{"compound": "potassium red bronze (KMo₃O₉)", "method": "RPBE", "site-resolved spin magnetic moment of Mo [Bohr magnetons]": 0.00}
{"compound": "phenakite (Be₂SiO₄)", "method": "revPBE+D3", "ε_inf": 2.86}
{"compound": "rhombohedral BiI₃", "method": "rVV10", "lattice parameter along the a axis [angstrom]": 7.622, "cell parameter along the c axis [angstrom]": 20.669, "observed": "a = 7.5 Å"}
{"compound": "cubic LaPdBi", "space_group": "F4̄3m", "method": "rev-vdW-DF2", "C33 [GPa]": 131, "C44 [GPa]": 28.5, "C66 [GPa]": 28.5}
{"compound": "rutile RuO₂", "method": "r2SCAN+rVV10", "formation energy per atom [eV atom⁻¹]": -1.2, "observed": "formation enthalpy -305.1 kJ/mol (298 K, Kubaschewski thermochemical tables)"}
{"compound": "monoclinic SrSeO₄", "space_group": "P2₁/c", "method": "HSEsol", "cell volume per atom [Å3/atom]": 14, "observed": "volume 14.52 Å³/atom (diffraction)"}
{"compound": "bcc Nb", "method": "r2SCAN+rVV10", "atomization energy per atom [eV atom⁻¹]": 6.77, "observed": "cohesive energy 721.7 kJ/mol"}
{"compound": "cubic perovskite KMnF₃", "method": "revPBE", "lattice parameter along the a axis [angstrom]": 4.318, "observed": "a = 4.182 Å (cubic perovskite, X-ray diffraction)"}
{"compound": "FeOCl", "space_group": "Pmmn", "method": "r2SCAN meta-GGA", "formation energy per atom [eV atom⁻¹]": -1.4, "observed": "formation enthalpy -407.1 kJ/mol (298 K)"}
{"compound": "filled skutterudite CeRu₄Sb₁₂", "method": "r2SCAN+rVV10", "rigidity modulus μ of the isotropic aggregate [GPa]": 60.7, "Young's modulus of a randomly oriented polycrystal [GPa]": 153, "orientation-averaged Poisson's ratio": 0.263, "C11 [GPa]": 218, "C12 [GPa]": 52.4, "C13 [GPa]": 52.4, "observed": "C11 152 GPa (filled skutterudite, single crystal, 77 K, ultrasonic phase comparison)"}
{"compound": "wurtzite AlN", "space_group": "P63mc", "system": "on the r2SCAN structure", "method": "G0W0 from r2SCAN", "calculated smallest direct band-gap energy Eg,dir [eV]": 6.36, "observed": "band gap 5.9 eV (wurtzite, 300 K)"}
{"compound": "B1 YbTe", "method": "r2SCAN+rVV10", "remark": "without LO-TO splitting", "top zone-centre optical mode [cm⁻¹]": 123, "observed": "zone-centre TO phonon 98 cm⁻¹ (IR)"}
{"compound": "monoclinic Re₄Si₇", "space_group": "Cm", "method": "RPBE", "formation energy per atom [eV atom⁻¹]": -0.4}
{"compound": "orthorhombic Ag₂VI₃O₁₁", "space_group": "Pbca", "method": "r2SCANh", "formation energy per atom [eV atom⁻¹]": -0.7}
{"compound": "trippkeite (CuAs₂O₄)", "method": "PBE0", "calculated smallest direct band-gap energy Eg,dir [eV]": 4.42}
{"compound": "orthorhombic Cs₂CdGe₃Se₈", "space_group": "P2₁2₁2₁", "method": "DFT-LDA", "cell volume per atom [Å3/atom]": 29, "observed": "volume 31.10 Å³/atom (293 K, diffraction)"}